Computed values

1T-HfSe2 (space group P-3m1); PBE+D3(BJ); bulk elastic modulus 37 GPa
NbScPb2O6 (space group Amm2, orthorhombic); AM05 (remark: doubtful); electron effective mass m* 0.94 mₑ
Ta4HfC5 (space group R-3m, rhombohedral), -1% biaxial strain in the (0001) plane; PET-OMAD-S (machine-learned potential); strain energy 3.226 meV per atom; average in-plane stress (tensile positive) -4.689 GPa
PtS2 (space group P-3m1, trigonal), +1.6% uniaxial strain along [1-100]; GFN1-xTB (tight binding); lowest zone-centre optic mode frequency (negative when imaginary) 187.9 cm⁻¹
MnFePtNi9 (space group P3m1), -2.4% biaxial strain in the (0001) plane; DFT (PBEsol); magnetization M 0.97 μ_B/atom
cubic TiLaO3, -2.4% biaxial strain in the (001) plane; WC; calculated band gap E_g 0.00 eV [experiment: unstrained TiLaO3 (orthorhombic perovskite, Pnma): band gap 0.2 eV (Mott gap)]
In2Pt (space group Fm-3m, cubic); DFT (PBE) (remark: without LO-TO splitting); maximum zone-center phonon frequency (no LO-TO splitting) 129 cm⁻¹
WNb3C2N2 (space group Pm); r2SCAN meta-GGA; V/N 10.9 Å³/atom
MoW2S3Se3, nanosheet, +3.6% uniaxial strain in its plane, at right angles to a shortest lattice vector, other dimensions held; GFN1-xTB (tight binding); calculated band gap E_g 1.54 eV
In2Sc2YN5 (space group R3m, rhombohedral); DFT (PBE); ΔH_f -0.92 eV/atom
TaW (space group P2/m), +1% uniaxial strain along [100]; r2SCAN meta-GGA; D(E) averaged from about 0.2 eV below to about 0.2 eV above E_F 0.732 states/eV per atom; strain energy 0.954 meV per atom; uniaxial tensile stress (negative in compression) 1.756 GPa
HfRh3 (space group Pm-3m), at 4 GPa; r2SCAN meta-GGA; V/N 14.7 Å³/atom [experiment: HfRh3 (Pm-3m) at ambient pressure: volume 14.96 Å³/atom (diffraction)]